{"formula": "TiO2", "case": "thin (100)-oriented layer, approximately 9 Å thick, with S on the outermost O sites", "xc": "DFT (PBE)", "ionisation energy [eV]": 6.24}
{"formula": "Sb2Ga2Se4TeS", "sg": "Pm", "xc": "r2SCAN+rVV10", "remark": "doubtful: it includes the strain energy of another functional's geometry", "enthalpy of mixing ΔH_mix from the Pm end members SbGaSe2Te and SbGaSe2S [meV per atom]": 17.42}
{"formula": "NaAlF4", "sg": "Cmcm", "xc": "PET-MAD-S 1.6 (machine-learned potential)", "heat of formation [eV/atom]": -3.63}
{"formula": "ordered PbS0.5Se0.5", "sg": "R-3m", "case": "substitutional Cl impurity at the Se site (Cl_Se), sublattice concentration 1/7", "experiment": "undoped PbS0.5Se0.5 (alloy, Fm-3m): band gap 0.33 eV (300 K)", "xc": "DFT (PBE)", "calculated largest eigenvalue gap in the neighborhood of the Fermi level [eV]": 0.551, "calculated ε(lowest unoccupied) − ε(highest occupied) [eV]": 0.000}
{"formula": "B6P5As", "sg": "Cm", "case": "neutral P vacancy defect (Vac_P) (site 4 of 5), calculated in a cell of 36 atoms", "xc": "DFT-LDA", "remark": "doubtful", "cell spin magnetic moment [μ_B]": 0.000, "max. atomic spin moment m_s [μ_B]": 0.000}
{"formula": "Ge6Si", "sg": "P1", "case": "Al substituting for Ge (site 1 of 12), 1 in 24", "xc": "DFT (r2SCAN)", "remark": "doubtful: it includes the strain energy of another functional's geometry", "ΔE_sub [eV]": 0.40}
{"formula": "ilmenite-type MnGeO3", "sg": "R-3", "experiment": "ordered moment 4.6 μB (for Mn, 4.2 K, time-of-flight neutron powder diffraction)", "xc": "SCAN", "max. atomic spin moment m_s [μ_B]": 4.402}
{"formula": "TaNb2C3", "sg": "Immm", "case": "(001) surface plane, 9.5 Å thick film", "xc": "DFT (PBE)", "surface energy [J m-2]": 2.95}